Computed values

[vdW-DF2] corundum-type vanadium(III) oxide (space group R-3c, No. 167): volume = 10.5 Å³ per atom [observed: volume = 9.91 Å³/atom (diffraction)]
[r2SCAN+D3] K3SmAs2S8 (space group C2/c, No. 15): volume = 26.9 Å³ per atom [observed: volume = 27.49 Å³/atom (220 K, diffraction)]
[r2SCAN0] Re2Al (space group I4/mmm): volume = 13.9 Å³ per atom
[DFT (r2SCAN)] rock-salt SmS (space group Fm-3m), 4f electrons in the valence: volume = 24.9 Å³ per atom [observed: volume = 23.15 Å³/atom (diffraction)]
[r2SCAN0] AlBr3 (space group P21/c): volume = 35.5 Å³ per atom [observed: volume = 33.86 Å³/atom (diffraction)]
[PBE+D3] potassium sulphate (K2SO4) (space group Pnma, No. 62): volume = 15.6 Å³ per atom [observed: volume = 15.50 Å³/atom (diffraction)]
[hybrid DFT (HSE06)] L12 LaPd3: volume = 18.5 Å³ per atom [observed: volume = 18.98 Å³/atom (diffraction)]
[r2SCAN0] hexagonal close-packed thallium: volume = 29.6 Å³ per atom [observed: volume = 28.04 Å³/atom (5 K, diffraction)]
[hybrid DFT (HSE06)] scandium aluminate perovskite (space group Pnma, No. 62): volume = 9.2 Å³ per atom [observed: volume = 9.30 Å³/atom (283 K, diffraction)]
[RPBE] KCu3S2 (space group C2/m, No. 12): volume = 19.4 Å³ per atom [observed: volume = 18.23 Å³/atom (diffraction)]
[DFT (PBE)] BaCuB2O5 (space group C2, No. 5): volume = 13.7 Å³ per atom [observed: volume = 13.04 Å³/atom (diffraction)]
[r2SCAN+D4] o-LuFeO3: volume = 10.8 Å³ per atom [observed: volume = 10.94 Å³/atom (diffraction)]